Calculated properties

* Mg2CdZnO4 [Pm], -1% biaxial strain in the (001) plane: GGA-PBEsol a-axis lattice constant 5.273 Å, unit cell dimension b 3.291 Å, cell parameter along the c axis 5.882 Å, D_calc 4.724 g/cm^3, average nearest-neighbor distance 1.986 Å, min. Mg–1NN distance 1.924 Å
* tantalum tungsten selenide (TaWSe4) [#187]: rev-vdW-DF2 a-axis lattice constant 3.376 Å, cell parameter along the c axis 12.97 Å, D_calc 8.831 g/cm^3, average nearest-neighbor distance 2.575 Å [measured: W0.50Ta0.50Se2 (alloy, CdCl2 type, R-3m): density 8.999 g/cm³ (powder, X-ray density)]
* TaReS2Te2 [#44], -1.5% biaxial strain in the (010) plane: r²SCAN a-axis lattice constant 6.990 Å, unit cell dimension b 7.721 Å, cell parameter along the c axis 10.13 Å, D_calc 8.338 g/cm^3, average nearest-neighbor distance 2.503 Å, min. Ta–1NN distance 2.353 Å
* Ti3GeO8 [#6]: GGA-PBEsol a-axis lattice constant 5.825 Å, unit cell dimension b 3.727 Å, cell parameter along the c axis 8.827 Å, D_calc 2.983 g/cm^3, average nearest-neighbor distance 1.820 Å, angle between the a and c axes of the conventional cell 90.91 deg
* strontium peroxide [#139]: GGA-PBE a-axis lattice constant 3.569 Å, cell parameter along the c axis 6.821 Å, D_calc 4.572 g/cm^3, average nearest-neighbor distance 1.880 Å [measured: a = 5.03 Å (CaC2 type, larger face-centred tetragonal cell), density 4.78 g/cm³]
* lanthanum ruthenium silicide (LaRuSi) [#129], -1.5% biaxial strain in the (001) plane: GGA-PBEsol a-axis lattice constant 4.147 Å, cell parameter along the c axis 7.119 Å, D_calc 7.273 g/cm^3, average nearest-neighbor distance 2.624 Å, min. Ru–1NN distance 2.396 Å, first-shell Ru bond distance (max.) 2.396 Å [measured: unstrained LaRuSi (P4/nmm): a = 4.211, c = 7.078 Å (diffraction)]
* yttrium monoxide [#216]: GGA-PBEsol a-axis lattice constant 5.212 Å, D_calc 4.921 g/cm^3, average nearest-neighbor distance 2.257 Å, min. O–1NN distance 2.257 Å, first-shell O bond distance (max.) 2.257 Å
* tin zinc oxide (Sn7ZnO8) [#8]: rev-vdW-DF2 a-axis lattice constant 5.222 Å, unit cell dimension b 4.487 Å, cell parameter along the c axis 23.44 Å, D_calc 6.223 g/cm^3, average nearest-neighbor distance 2.138 Å, angle between the a and c axes of the conventional cell 95.61 deg